{"compound": "Mg2Zn3S5", "space_group": "R3m", "system": "+3% biaxial strain in the (0001) plane", "method": "DFT (PBEsol)", "c [Å]": 46.57, "mass per unit volume [g/cm³]": 3.160, "average nearest-neighbour interatomic distance [Å]": 2.368, "shortest Mg nearest-neighbour distance [Å]": 2.428, "distance from magnesium to the furthest atom in its first coordination sphere [Å]": 2.454, "out-of-plane strain normal to (0001) [%]": -2.117}
{"compound": "MgCu2", "space_group": "I4/mmm", "method": "DFT (PBE)", "remark": "doubtful", "c [Å]": 8.871}
{"compound": "CoNi₄Si₁₀", "space_group": "#139", "system": "-3% strain applied along the [100] axis", "method": "DFT (PBEsol)", "c [Å]": 27.40, "mass per unit volume [g/cm³]": 4.990, "average nearest-neighbour interatomic distance [Å]": 2.301, "shortest Si nearest-neighbour distance [Å]": 2.283, "distance from silicon to the furthest atom in its first coordination sphere [Å]": 2.794, "⟨ε⊥⟩ [%]": 1.088}
{"compound": "NaAu₄Bi₂", "space_group": "#166", "method": "DFT (PBEsol)", "remark": "doubtful", "c [Å]": 24.32}
{"compound": "AuSbTe₂", "space_group": "#160", "system": "biaxial ε∥ = -3%, (112̄0) plane", "method": "DFT (PBE)", "c [Å]": 20.57, "mass per unit volume [g/cm³]": 8.794, "average nearest-neighbour interatomic distance [Å]": 2.863, "shortest Te nearest-neighbour distance [Å]": 2.795, "distance from tellurium to the furthest atom in its first coordination sphere [Å]": 3.320, "out-of-plane strain normal to (112̄0) [%]": 3.448}
{"compound": "matlockite-type BaFCl", "system": "at 3 GPa", "method": "r2SCAN meta-GGA", "remark": "doubtful", "c [Å]": 7.101, "experiment": "BaFCl (E0_1 type, P4/nmm) at ambient pressure: a = 4.39, c = 7.23 Å"}
{"compound": "FeCo₇", "space_group": "#123", "system": "-1% strain applied along the [100] axis", "method": "DFT (PBEsol)", "c [Å]": 6.998, "mass per unit volume [g/cm³]": 9.278, "average nearest-neighbour interatomic distance [Å]": 2.437, "shortest Fe nearest-neighbour distance [Å]": 2.447, "distance from iron to the furthest atom in its first coordination sphere [Å]": 2.488, "⟨ε⊥⟩ [%]": 0.394}
{"compound": "SnCdS₂", "space_group": "#123", "system": "+2% strain applied along the [100] axis", "method": "r2SCAN meta-GGA", "c [Å]": 5.608, "mass per unit volume [g/cm³]": 5.469, "average nearest-neighbour interatomic distance [Å]": 2.804, "shortest Sn nearest-neighbour distance [Å]": 2.804, "distance from tin to the furthest atom in its first coordination sphere [Å]": 2.828, "⟨ε⊥⟩ [%]": -0.666}
{"compound": "Zn₂SeTe", "space_group": "#156", "system": "biaxial ε∥ = -2%, (101̄0) plane", "method": "DFT (PBE)", "c [Å]": 6.777, "mass per unit volume [g/cm³]": 5.405, "average nearest-neighbour interatomic distance [Å]": 2.511, "shortest Te nearest-neighbour distance [Å]": 2.606, "distance from tellurium to the furthest atom in its first coordination sphere [Å]": 2.643, "out-of-plane strain normal to (101̄0) [%]": 1.580}
{"compound": "Cs₂SbCl₆", "space_group": "#141", "system": "biaxial ε∥ = -1.5%, (100) plane", "method": "DFT (PBEsol)", "c [Å]": 20.32, "mass per unit volume [g/cm³]": 3.675, "average nearest-neighbour interatomic distance [Å]": 2.752, "shortest Cs nearest-neighbour distance [Å]": 3.563, "distance from cesium to the furthest atom in its first coordination sphere [Å]": 3.710, "out-of-plane strain normal to (100) [%]": 1.289, "experiment": "unstrained Cs2SbCl6 (I41/amd): a = 10.465, c = 21.009 Å (powder neutron diffraction)"}
{"compound": "VFe₂Sn", "space_group": "#139", "system": "biaxial ε∥ = +1%, (100) plane", "method": "DFT (PBE)", "c [Å]": 5.918, "mass per unit volume [g/cm³]": 8.453, "average nearest-neighbour interatomic distance [Å]": 2.600, "shortest V nearest-neighbour distance [Å]": 2.597, "distance from vanadium to the furthest atom in its first coordination sphere [Å]": 3.056, "out-of-plane strain normal to (100) [%]": -0.776}
{"compound": "manganese telluride", "space_group": "#194", "system": "biaxial ε∥ = +2%, (112̄0) plane", "method": "DFT (PBEsol)", "remark": "doubtful", "c [Å]": 6.313, "distance from manganese to the furthest atom in its first coordination sphere [Å]": 3.157, "experiment": "unstrained MnTe (NiAs type, P63/mmc): a = 4.12, c = 6.7 Å (composition may deviate from nominal)"}
{"compound": "Co₄GeSi₃", "space_group": "#146", "system": "biaxial ε∥ = -3%, (101̄0) plane", "method": "DFT (PBEsol)", "c [Å]": 7.481, "mass per unit volume [g/cm³]": 7.750, "average nearest-neighbour interatomic distance [Å]": 2.275, "shortest Ge nearest-neighbour distance [Å]": 2.293, "distance from germanium to the furthest atom in its first coordination sphere [Å]": 2.788, "out-of-plane strain normal to (101̄0) [%]": 2.626}
{"compound": "TaVCN", "space_group": "#157", "system": "+0.75% strain applied along the [112̄0] axis", "method": "r2SCAN meta-GGA", "c [Å]": 5.507, "mass per unit volume [g/cm³]": 10.57, "average nearest-neighbour interatomic distance [Å]": 2.142, "shortest V nearest-neighbour distance [Å]": 2.110, "distance from vanadium to the furthest atom in its first coordination sphere [Å]": 2.149, "⟨ε⊥⟩ [%]": -0.157}
{"compound": "MgCd₂ZnO₄", "space_group": "#156", "system": "biaxial ε∥ = +2.4%, (101̄0) plane", "method": "DFT (PBEsol)", "c [Å]": 11.47, "mass per unit volume [g/cm³]": 5.537, "average nearest-neighbour interatomic distance [Å]": 2.053, "shortest Mg nearest-neighbour distance [Å]": 1.987, "distance from magnesium to the furthest atom in its first coordination sphere [Å]": 2.046, "out-of-plane strain normal to (101̄0) [%]": -3.044}
{"compound": "AlBAs₂", "space_group": "#156", "method": "PBE+D3(BJ)", "remark": "doubtful", "c [Å]": 20.63}
{"compound": "Zn₅Se₂Te₃", "space_group": "#160", "system": "biaxial ε∥ = +2%, (101̄0) plane", "method": "DFT (PBE)", "c [Å]": 53.00, "mass per unit volume [g/cm³]": 5.183, "average nearest-neighbour interatomic distance [Å]": 2.585, "shortest Te nearest-neighbour distance [Å]": 2.646, "distance from tellurium to the furthest atom in its first coordination sphere [Å]": 2.710, "out-of-plane strain normal to (101̄0) [%]": -1.453}
{"compound": "MgZnSn₂O₆", "space_group": "#146", "system": "biaxial ε∥ = +1%, (112̄0) plane", "method": "DFT (PBE)", "c [Å]": 14.45, "mass per unit volume [g/cm³]": 5.870, "average nearest-neighbour interatomic distance [Å]": 2.062, "shortest Zn nearest-neighbour distance [Å]": 2.052, "distance from zinc to the furthest atom in its first coordination sphere [Å]": 2.071, "out-of-plane strain normal to (112̄0) [%]": -0.752}
{"compound": "NbNi₉Al₂", "space_group": "#123", "system": "-1.5% strain applied along the [100] axis", "method": "DFT (PBEsol)", "c [Å]": 10.62, "mass per unit volume [g/cm³]": 8.368, "average nearest-neighbour interatomic distance [Å]": 2.482, "shortest Nb nearest-neighbour distance [Å]": 2.511, "distance from niobium to the furthest atom in its first coordination sphere [Å]": 2.551, "⟨ε⊥⟩ [%]": 0.566}
{"compound": "HfZr₂V₂N₅", "space_group": "#166", "system": "biaxial ε∥ = +3%, (112̄0) plane", "method": "DFT (PBEsol)", "c [Å]": 38.23, "mass per unit volume [g/cm³]": 8.194, "average nearest-neighbour interatomic distance [Å]": 2.166, "shortest V nearest-neighbour distance [Å]": 2.092, "distance from vanadium to the furthest atom in its first coordination sphere [Å]": 2.254, "out-of-plane strain normal to (112̄0) [%]": -2.067}
{"compound": "CuZnSSe", "space_group": "#156", "system": "biaxial ε∥ = -1%, (101̄0) plane", "method": "DFT (PBE)", "c [Å]": 6.470, "mass per unit volume [g/cm³]": 4.888, "average nearest-neighbour interatomic distance [Å]": 2.324, "shortest S nearest-neighbour distance [Å]": 2.289, "distance from sulfur to the furthest atom in its first coordination sphere [Å]": 2.341, "out-of-plane strain normal to (101̄0) [%]": 1.105}
{"compound": "Al₂NP", "space_group": "#156", "system": "biaxial ε∥ = -2.25%, (101̄0) plane", "method": "DFT (PBE)", "c [Å]": 5.664, "mass per unit volume [g/cm³]": 2.769, "average nearest-neighbour interatomic distance [Å]": 2.013, "shortest Al nearest-neighbour distance [Å]": 1.887, "distance from aluminum to the furthest atom in its first coordination sphere [Å]": 2.098, "out-of-plane strain normal to (101̄0) [%]": 1.661}
{"compound": "Ba₃Si₆N₂O₁₂", "space_group": "#147", "system": "-2% strain applied along the [11̄00] axis", "method": "r2SCAN meta-GGA", "c [Å]": 6.515, "mass per unit volume [g/cm³]": 4.220, "average nearest-neighbour interatomic distance [Å]": 1.771, "shortest Si nearest-neighbour distance [Å]": 1.588, "distance from silicon to the furthest atom in its first coordination sphere [Å]": 1.731, "⟨ε⊥⟩ [%]": 0.588, "experiment": "unstrained Ba3Si6N2O12 (P-3): a = 7.505, c = 6.47 Å"}
{"compound": "Ti2TaNi2Al11", "space_group": "P4mm", "system": "+2% biaxial strain in the (100) plane", "method": "DFT (PBE)", "c [Å]": 16.18, "mass per unit volume [g/cm³]": 4.637, "average nearest-neighbour interatomic distance [Å]": 2.710, "shortest Ni nearest-neighbour distance [Å]": 2.557, "distance from nickel to the furthest atom in its first coordination sphere [Å]": 2.967, "out-of-plane strain normal to (100) [%]": -1.453}